With r2SCAN meta-GGA, we obtain for WMo4Si3 (space group I4/mcm, #140) a unit-cell parameter a of 9.629 Å, a c of 4.936 Å, a crystallographic density Dx of 9.462 g/cm³, an average nearest-neighbor distance of 2.510 Å, a minimum first-shell distance around Si of 2.468 Å and a longest Si–neighbour distance in the first coordination sphere of 2.820 Å. Calculations on hexagonal Laves phase Mn2Co3Ge with r2SCAN meta-GGA yield a unit-cell parameter a of 4.769 Å, a c of 7.793 Å, a crystallographic density Dx of 7.773 g/cm³ and an average nearest-neighbor distance of 2.468 Å. In experiments on it, a = 4.803, c = 7.739 Å (X-ray diffraction).